CsSeCN (Pnma): theory against experiment

### Highest zone-center phonon (calculated without LO-TO splitting)
| source | value | notes |
|---|---|---|
| DFT (PBEsol) | 2059 cm⁻¹ | calculated |
| r2SCAN+rVV10 | 2092 cm⁻¹ | calculated |
| MACE-MPA-0 (machine-learned potential) | 2067 cm⁻¹ | calculated |
| experiment | 2057 cm⁻¹ | powder, Raman |